Simulation summary

Experimentally, ZrB12 (Fm-3m) has a = 7.408 Å (cubic). Within LAK, ZrB12 (zirconium dodecaboride) (Fm-3m) is found to have a cell parameter a of 7.413 angstrom. In the lab, Pt3Li2B (P4332) shows a = 6.755 Å. Pt3Li2B (P4_332) was studied in RPBE, where its cell parameter a equals 6.878 angstrom. PtPr (Pnma) was studied in PBE+D3, where its cell parameter a equals 7.322 angstrom, its lattice parameter b equals 4.591 angstrom and its c-axis length equals 5.726 angstrom. In the lab, Zr (P63/mmc) shows a = 3.231, c = 5.148 Å (α, hcp, 298 K). Within HSE06, hexagonal close-packed zirconium is found to have a cell parameter a of 3.249 angstrom and a c-axis length of 5.139 angstrom.